{"compound": "magnesium titanium oxide (Mg₂TiO₄)", "space_group": "Imma", "system": "on the lattice of Mg2SiO4", "method": "r2SCAN", "calculated E_g^dir [eV]": 3.958}
{"compound": "intermetallic RhIn₃", "space_group": "P4₂/mnm", "method": "PBEsol", "N(E) within ~0.4 eV of E_F [states/eV per atom]": 0.312}
{"compound": "CdHg5S5Se", "space_group": "P3m1", "method": "Stillinger-Weber (force field)", "incompressibility [GPa]": 64}
{"compound": "K₂CuAgHf₂Se₆", "space_group": "Amm2", "method": "SevenNet-0 (machine-learned potential)", "lowest Γ-point phonon frequency excluding acoustic modes (imaginary reported as negative) [cm⁻¹]": 27.20}
{"compound": "vanadium tungsten silicide (V₂WSi₆)", "space_group": "C222", "system": "-2% uniaxial strain along [001]", "method": "HSE06", "remark": "doubtful", "strain energy E_s [meV/atom]": 7.822}
{"compound": "C₂H₆Zn", "space_group": "P2₁/c", "method": "mTASK", "calculated E_g^dir [eV]": 6.951}
{"compound": "titanium vanadium oxide (TiVO₄)", "space_group": "Pmc2₁", "system": "+0.75% biaxial strain in the (001) plane", "method": "PBEsol", "net magnetization [Bohr magnetons per atom]": 0.16}
{"compound": "CuGe₂P₃", "space_group": "Cc", "method": "PET-MAD-S 1.6 (machine-learned potential)", "incompressibility [GPa]": 76, "measured": "CuGe2P3 (alloy, F-43m): bulk modulus = 86.7 GPa"}